Simulation summary

| formula | space group | case | functional | remark | result | measured |
|---|---|---|---|---|---|---|
| GeBiSbS4 | R3m, rhombohedral | neutral interstitial Cu, 28-atom supercell, elemental reference states | rVV10 | - | formation enthalpy 0.54 eV | - |
| Be2RbBO3F2 | R32, rhombohedral | neutral F-site vacancy, supercell of 36 atoms | GGA-PBE | - | calculated largest gap near EF 4.553 eV; calculated HOMO-LUMO energy gap ΔEHL 0.508 eV | undoped Be2RbBO3F2 (R32): optical gap 8.18 eV (UV absorption edge) |
| ditantalum silicide | I4/mcm, tetragonal | - | PET-OMat-S (machine-learned potential) | - | enthalpy of formation -0.57 eV atom⁻¹ | formation enthalpy -127 kJ/mol (298 K) |
| Ga3In2AlAs6 | P31m, trigonal | - | PBE+D3(BJ) | - | atomic volume 24.7 Å^3/atom | - |
| wurtzite AlAs | P63mc | (10-10) surface, 13.9 Å film | HSE06@PBE | - | calculated E_gap 2.15 eV | bulk AlAs (phase not stated): band gap 2.2 eV (at 0 or 4 K) |
| magnesium silicide | - | (111) film, around 15 Å in thickness | AM05 | - | E_vac − E_CBM 2.83 eV | - |
| AlIn2NSb2(11-20) slab | P3m1, trigonal | film 6.2 angstroms in thickness | GGA-PBEsol | doubtful: the gap is so narrow that the bands may be crossed or inverted | calculated Eg^dir 0.479 eV | - |
| lithium gallate | P4_12_12, tetragonal | - | GGA-PBE | doubtful | harmonic mean of the directional hole effective masses 1.892 m_e | - |
| Cd4SSeTe2 | R3m | - | GGA-PBE | - | lattice parameter along the a axis 4.472 Å; c 43.85 Å | - |
| zinc-blende cadmium oxide(110) slab | - | film 10.7 angstroms in thickness | GGA-PBEsol | - | surface energy γ 0.81 J m-2 | CdO (Fm-3m): mean surface energy 0.5 J/m² (rough surface enthalpy from heat of dissolution of powder, heat of solution calorimetry) |
| calcium molybdate | - | (001) film, around 8 Å in thickness | HSE06@PBE | - | E_vac − E_CBM 3.40 eV | - |
| cuprous oxide | Pn-3m, cubic | - | PBE+U | - | atomic volume 13.6 Å^3/atom | volume 12.96 Å³/atom (diffraction) |